Simulation summary

As measured, bulk Si (cubic, Fd-3m) has a band gap of 1.12 eV (298 K). At the hybrid DFT (HSE06) level, the (1 1 1) facet of diamond cubic elemental silicon (space group No. 227) (H-terminated 15.8 Å slab) shows a calculated VBM–CBM gap of 1.5 eV.

According to revPBE+D3(BJ), the (10-10) facet of ClHLi2 (space group No. 166) (6.7 Å thick film) has an EA of 1.7 eV.

According to DFT (PBEsol), Si2COS (space group Cc) has a ΔHf of -0.9 eV atom⁻¹.

According to DFT (PBEsol), the (11-20) facet of SnTi2 (space group No. 194) (9.4 Å thick film) has a surface energy γ of 1.5 J m-2.

According to DFT (PBE), the (100) surface of SrCaH4 (space group Pmn21) (9.3 Å film) has a slab thickness d between the centres of the outermost atoms of 8.434 Å and a smallest interatomic separation of 2.160 Å.

According to DFT (r2SCAN), Cu substituting for Au in B2 MgAu (space group Pm-3m) (1 in 16) has a unit-cell edge length a of 3.258 Å, a doped-site bond distance d_avg, averaged over the 8 nearest neighbours of 2.807 Å and a relative change in volume per atom of -0.734 %.

Experiment gives SnS1.25Se0.75 (alloy, P-3m1) an optical gap of 1.71 eV (300 K, piezoreflectance). At the HSE06@PBE level, S5Se3Sn4 (space group No. 8) shows a calculated lowest direct band-gap energy E_dir of 1.706 eV.

According to DFT (PBEsol), the Li_i^{×} defect in Al2N3Y (space group No. 36) (36-atom supercell) has a maximum host-atom displacement of 0.201 Å.

According to DFT (PBEsol), the (1 0 0) facet of MoSi4W (space group No. 65) (11.2 Å thick film) has a DOS within ~0.2 eV of EF of 0.417 states/eV per atom.

At the DFT (PBEsol) level, the V_P^{×} defect (site 8 of 8) in Al7GaP8 (space group No. 160) (48-atom supercell) (remark: doubtful: the moment doesn't fit the electron count, so bands are partly filled on this k-mesh) shows a total spin magnetic moment of the cell of 0.876 μ_B and a largest atomic spin magnetic moment of 0.055 μ_B.

According to DFT (r2SCAN), the Hf_Ti defect in TiSi (titanium monosilicide) (space group No. 65) (with 12.5% hafnium) has a DOS within ~0.4 eV of EF of 0.541 states/eV per atom.

At the DFT (PBEsol) level, the (11-20) facet of MnTe2Zn (space group No. 160) (6.5 Å thick film) (remark: not the ground state) shows a largest atomic spin magnetic moment of 4.266 μ_B.